Compound	Symmetry	Case	Theory	Remark	Result	lab value
Ti4CoAlN2	P-6m2	-	GGA-PBEsol	without LO-TO splitting	ω_max(Γ) 598 cm⁻¹	-
In3GaSe3S	Cm	sheet, 2 layers	HSE06@PBE	-	computed band gap 1.79 eV	-
BaAl2Si2(010) surface	#62	t_film = 8.5 Å	PET-OMAD-S (machine-learned potential)	-	surface formation energy 0.84 J/m^2	-
BaPtSi3	#107	neutral Ba monovacancy (VBa), supercell of 25 atoms	r²SCAN	-	average outward breathing displacement of the defect's nearest neighbours -0.138 Å; greatest distance moved by any host atom 0.319 Å	-
LaIr2As2	P4/nmm	(110) surface, 4.3 Å film	GGA-PBE	-	DOS within ~0.2 eV of E_F 0.407 states/eV per atom	-
ordered Al0.25In0.75P	#215	neutral interstitial P (P_i), supercell of 32 atoms	mBJ	-	computed maximum bandgap in the neighbourhood of the Fermi energy 0.949 eV; computed E_gap (HOMO-LUMO) 0.949 eV	Al0.25In0.75P (alloy, P63mc): band gap 2.05 eV (nanostructure, 300 K, cathodoluminescence)
ordered Si0.5Ge0.5	#38	-1.2% biaxial strain in the (100) plane ({110} of the parent cubic lattice)	RPBE	-	computed maximum bandgap in the neighbourhood of the Fermi energy 0.405 eV; computed E_gap (HOMO-LUMO) 0.405 eV	Si0.5Ge0.5 (alloy, amorphous): optical gap 1.45 eV (film, hydrogenated a-Si,Ge:H, about 50 at.% Ge, glow discharge, Tauc plot)
ordered InSe0.75S0.25	#156	neutral Se-on-S antisite defect (SeS), supercell of 32 atoms	r2SCAN+D3(BJ)	-	average outward breathing displacement of the defect's nearest neighbours 0.037 Å; greatest distance moved by any host atom 0.039 Å	-
β-ZrSi	#63	neutral Si monovacancy (VSi), 24-atom supercell, Si-rich conditions	PET-OMat-S (machine-learned potential)	-	E_form 2.46 eV	-
fcc Ag	-	neutral monovacancy (VAg), 27-atom host supercell, chemical potentials taken from the elemental phases	PET-OMAD-S (machine-learned potential)	-	E_form 1.00 eV	Ag (Fm-3m): vacancy formation energy 1.1 eV (average of experimental values)
BaZnAsF	#129	neutral Zn monovacancy (VZn), supercell of 32 atoms	r²SCAN	-	average outward breathing displacement of the defect's nearest neighbours -0.005 Å; greatest distance moved by any host atom 0.098 Å	-
Na2SeO4	#70	neutral Se monovacancy (VSe), supercell of 28 atoms	GGA-PBE	doubtful	largest on-site spin moment 0.909 μB	-
BaCa2Sb2	#164	neutral Sb monovacancy (VSb), supercell of 30 atoms	LDA	-	average outward breathing displacement of the defect's nearest neighbours 0.022 Å; greatest distance moved by any host atom 0.129 Å	-
pyrochlore Y2Zr2O7	-	-	GGA-PBE	-	cell volume per atom 13.3 A^3/atom	-
3R-MoSe2	-	two-dimensional structure, 4-layer	r2SCAN+rVV10	doubtful	electron affinity χ 4.29 eV	-
ZrO2	-	(100) surface slab, thickness: approx. 9 Å	LDA	-	computed E_g (direct) 3.022 eV	-
CdBe4S3Se2	R3m	(11-20) surface, 7.2 Å film	HSE	-	E_vac − E_VBM 6.65 eV	-
WZ InP	-	-	GGA-PBE	doubtful: it includes the strain energy of another functional's geometry	ΔE_f -0.23 eV atom⁻¹	InP (F-43m): formation enthalpy -88.7 kJ/mol, or -0.46 eV/atom (298 K)
ordered Mg0.5Zn0.5O	#156	neutral Zn monovacancy (VZn) (site 1 of 2), 32-atom host supercell, chemical potentials taken from the elemental phases	GGA-PBEsol	-	E_form 5.63 eV	-
InAl2	#164	-	GGA-PBE	-	DOS within ~0.4 eV of E_F 0.449 states/eV per atom	-
iron pyrite (FeS2)	-	-	MS2	-	computed maximum bandgap in the neighbourhood of the Fermi energy 1.368 eV; computed E_gap (HOMO-LUMO) 1.368 eV	-
tetragonal BiOBr	P4/nmm	sheet, 3 layers	HSE06@PBE	-	computed E_g (direct) 3.458 eV	bulk BiOBr (P4/nmm): smallest direct gap 3.0 eV (293 K, optical absorption)
ordered W0.5Mo0.5N	#194	neutral N monovacancy (VN), 32-atom host supercell, chemical potentials taken from the elemental phases	PET-OMat-S (machine-learned potential)	-	E_form 1.39 eV	-
WC-type NbN	P-6m2	(11-20) surface, 7.4 Å film	GGA-PBEsol	-	E_vac − E_F 4.14 eV	NbN (phase not stated): work function 3.92 eV
Na5ReO6	C2/m	Mg substituting for Na (site 1 of 3), 6.67% Mg	GGA-PBE	-	lattice parameter a 5.651 Å; b-axis lattice constant 9.702 Å; c 5.694 Å; average distance from the dopant site to its 6 nearest neighbors 2.170 Å; relative variation of the volume per atom -2.283 %	-
ordered Cs0.5K0.5Br	#166	-	PET-OMat-S (machine-learned potential)	-	ΔE_f -1.88 eV atom⁻¹	-
TiBrCl(101) surface	#129	t_film = 10.8 Å	LDA	-	largest on-site spin moment 1.441 μB	-
LiS	#194	-	GGA-PBE	doubtful	average ε_∞ 5.457; static refractive index n(0) averaged over directions 2.336	-
BC8 Ge(110) surface	-	5.0 Å thick hydrogen-passivated film	GGA-PBE	-	E_vac − E_VBM 4.89 eV	-
rocksalt ZrN(110) surface	#225	t_film = 6.5 Å	GGA-PBE	-	mean nearest-neighbor separation 2.184 Å; slab thickness between the outermost nuclei 4.701 Å; separation of the closest pair of atoms 2.164 Å	-
TiGeSi(001) surface	#15	t_film = 10.8 Å	GGA-PBEsol	-	surface formation energy 1.91 J/m^2	-
orthorhombic InS	-	neutral interstitial S (S_i), 32-atom supercell, In-rich conditions	GGA-PBEsol	-	E_form 2.09 eV	-